{"compound": "TaRhTe4", "system": "sheet", "method": "PBEsol", "remark": "doubtful", "density of states within about 0.2 eV of the Fermi energy [states/eV per atom]": 0.156}
{"compound": "Li2Mn3SbO8", "space_group": "C2/m", "method": "vdW-DF", "net magnetization [μ_B/atom]": 0.28}
{"compound": "Cs2Pb2Cl3Br3", "space_group": "Pmmm", "method": "PET-OMAD-S (machine-learned potential)", "formation energy per atom [eV atom⁻¹]": -1.46}
{"compound": "Ni3Cu3Al2", "space_group": "R-3m", "method": "PBE", "remark": "without LO-TO splitting", "highest Γ-point phonon frequency [cm⁻¹]": 308}
{"compound": "Sn2HgSeTe2", "space_group": "P-3m1", "system": "-1.5% equibiaxial strain in (0001)", "method": "PBE", "atomic volume [Å3/atom]": 29.5}
{"compound": "SrHgTe2", "space_group": "R-3m", "method": "PBE", "atomic volume [Å3/atom]": 34.0}
{"compound": "BaB3C5", "space_group": "Amm2", "method": "WC", "density of states within about 0.2 eV of the Fermi energy [states/eV per atom]": 0.068}
{"compound": "ReSTe", "space_group": "R3m", "method": "r2SCAN+rVV10", "atomic volume [Å3/atom]": 21.0, "measured": "ReSTe (F-43m): volume = 21.19 Å³/atom (diffraction)"}